Calculated properties

## Mg2Fe3P (R-3m), neutral P vacancy, 24-atom cell, from the pure elements
DFT (LDA) results
remark: not the ground state; doubtful: it includes the strain energy of another functional's geometry
E_f: 4.83 eV

## LaSc3Al8 (Cm, No. 8), Mg atom occupying a Sc lattice site (next to 12 Al, 3 La and 1 Sc), 1 in every 9 substituted
r2SCAN+SOC results
average DOS within approximately ±0.4 eV of the Fermi level: 0.524 states/eV per atom

## In4GaBAs6 (P1, No. 1), neutral Ga on the In site (site 4 of 4), 36-atom supercell
SCAN+rVV10 results
remark: doubtful: the k-points may have missed a band edge, or a crossing of bands
theoretical HOMO-LUMO gap: 0.077 eV

## Na4BaAs2(11-20) surface (R-3m, No. 166), slab thickness = 12.5 Å
HSEsol results
theoretical band-gap energy: 0.89 eV

## In2GaTe2Se (I4mm), neutral Se-on-Te antisite (next to 1 Ga and 5 In), 30-atom cell, from the pure elements
r2SCAN+D3(BJ) results
remark: doubtful: it includes the strain energy of another functional's geometry
E_f: -0.33 eV

## scheelite-type SrMoO4, Ru atom occupying a Sr lattice site, 1 in every 4 substituted
optB88-vdW results
remark: doubtful: it includes the strain energy of another functional's geometry
substitution energy: 9.51 eV

## Sc6SiS5 (C2/m, No. 12), Ge atom occupying a Si lattice site, 1 in every 4 substituted
DFT (PBEsol) results
average DOS within approximately ±0.4 eV of the Fermi level: 0.429 states/eV per atom

## SnSSe (P6_3mc, No. 186), In atom occupying a Sn lattice site, 1 in every 8 substituted
HSE06+D3(BJ) results
remark: doubtful: the cells may be in different spin or electronic states, so their differences needn't come from the stated change
theoretical maximum gap around the Fermi energy: 1.245 eV
observed: SnSSe (alloy, P-3m1): band gap 1.59 eV (nanostructure, diffuse reflectance)

## Sc3Zn7Ga2(100) surface (C2/m, No. 12), slab thickness = 12.7 Å
DFT (PBEsol) results
surface energy γ: 1.21 J/m^2

## Pb3CdSSe3 (Imm2, No. 44)
rVV10 results
cell volume per atom: 28.2 Å^3/atom

## Mg3Cu8In (Cm, No. 8), neutral Cu on the Mg site (next to 12 Cu, 1 In and 3 Mg), pure-element reservoirs, 36-atom supercell
DFT (r2SCAN) results
remark: doubtful: it includes the strain energy of another functional's geometry
E_f: 0.89 eV

## pseudobrookite-type Sc2TiO5
SevenNet-l3i5+D3(BJ) (machine-learned potential) results
cell volume per atom: 12.6 Å^3/atom

## Sb2SeTe2 (P2_1/m, No. 11), sheet, 2 monolayers
DFT (LDA) results
CBM depth below vacuum: 4.67 eV

## chalcopyrite AgInS2, Ru atom occupying an In lattice site, 1 in every 8 substituted
mBEEF results
remark: doubtful: it includes the strain energy of another functional's geometry
substitution energy: 2.77 eV

## ScMoO2 (R-3m, No. 166)
r2SCAN-L results
average DOS within approximately ±0.2 eV of the Fermi level: 0.501 states/eV per atom
average Fermi velocity: 4.514 10⁵ m/s

## Y2Sb (Pnma), (110) surface, 7.6 Å film
AM05 results
theoretical band-gap energy: 0.00 eV

## Ag4Al3(010) surface (Cm, No. 8), slab thickness = 7.4 Å
DFT (PBEsol) results
average DOS within approximately ±0.2 eV of the Fermi level: 0.332 states/eV per atom

## Ta2NbRu2Cu, (110) film, ~8 Å thick
DFT (r2SCAN) results
average DOS within approximately ±0.2 eV of the Fermi level: 0.611 states/eV per atom

## CaZn2Sb2 (Amm2, No. 38), Si atom occupying a Sb lattice site (8-fold site), 1 in every 12 substituted
SevenNet-0 (machine-learned potential) results
remark: doubtful: it relaxed to a cell whose proportions differ from the given one's by over 8%
substitution energy: 0.85 eV

## Li2BaNb2O7 (I4/mmm), neutral Nb-on-Li antisite, 24-atom cell, from the pure elements
DFT (PBEsol) results
E_f: 1.06 eV

## NaCuZr2F11 (P-1)
r2SCAN+rVV10 results
maximum site-projected spin moment: 0.812 Bohr magnetons

## CuBi3O6(110) surface (P2/m, No. 10), slab thickness = 6.3 Å
HSEsol results
ionisation energy: 5.96 eV

## Ca4Cd3CuO8 (I4/mmm, No. 139)
AM05 results
remark: doubtful: it includes the strain energy of another functional's geometry
formation enthalpy: -1.77 eV/atom

## CaTlTeI (R3m, No. 160), sheet, layer number N = 1
hybrid DFT (HSE06) results
remark: doubtful: it includes the strain energy of another functional's geometry
formation enthalpy: -1.26 eV/atom

## PtAg3 (Pm-3m, No. 221)
hybrid DFT (HSE06) results
average DOS within approximately ±0.4 eV of the Fermi level: 0.221 states/eV per atom

## Ni2In3 (P-3m1, No. 164)
LDA (VWN) results
average DOS within approximately ±0.4 eV of the Fermi level: 0.352 states/eV per atom

## akimotoite (MgSiO3) (R-3, No. 148), H atom occupying an O lattice site, 1 in every 42 substituted
hybrid DFT (HSE06) results
a-axis length: 4.740 angstrom
lattice parameter c: 13.53 angstrom
⟨dNN⟩ (dopant site, 3-fold coordination): 1.931 angstrom
per-atom volume change ΔV/V0: 0.593 %

## PdZrSb2 (P4/nmm), (100) surface, 6.3 Å film
r2SCAN+SOC results
theoretical band-gap energy: 0.00 eV

## AgZnGaSe3(010) surface (Cm, No. 8), slab thickness = 4.0 Å
PBEsol+D3(BJ) results
remark: doubtful: it includes the strain energy of another functional's geometry
surface energy γ: 0.58 J/m^2

## ZnVO3 (P-1), (001) surface, 10.0 Å film
r2SCAN+rVV10 results
remark: doubtful: it includes the strain energy of another functional's geometry
surface energy γ: 0.65 J/m^2

## YScPd(001) surface (Pnma, No. 62), slab thickness = 12.5 Å
DFT (PBEsol) results
surface energy γ: 1.30 J/m^2

## Ba2Sr7 (P-31m, No. 162), neutral Ba on the Sr site (next to 2 Ba and 10 Sr), 27-atom supercell
hybrid DFT (HSE06) results
remark: doubtful
theoretical HOMO-LUMO gap: 0.087 eV